Computed values

compound	symmetry	functional	result	measured
SnPtLu	P$\bar{6}$2m, no. 189	r2SCAN+rVV10	density 13.18 g cm⁻³; crystal binding energy relative to isolated atoms 5.88 eV/atom; D(E$_F$) 0.283 per eV per atom	-
Al$_2$NiGeO$_6$	R3, no. 146	r2SCAN+U	B$_0$ 239 GPa	-
PtPbF$_6$	R$\bar{3}$m, no. 166	r2SCAN	volume per atom 14 Å^3/atom	-
D03 GaFe$_3$	Fm$\bar{3}$m, no. 225	r2SCAN	volume per atom 12 Å^3/atom	GaFe3 (Pm-3m): volume 12.45 Å³/atom (diffraction)
Ta$_2$LiNaO$_6$	P$\bar{3}$1m, no. 162	r2SCAN	G 32 GPa; elastic modulus 83 GPa	-
NbRbO$_3$	Imma, no. 74	HSE06	calculated bandgap 5.7 eV	-
Ta$_2$Ba$_2$Ra$_2$O$_9$	P6$_3$/mmc, no. 194	r2SCAN	ΔE$_f$ -3.2 eV/atom	-
Zr5Ti4Be12Te3	P-62m	r2SCAN	ΔE$_f$ -0.4 eV/atom	-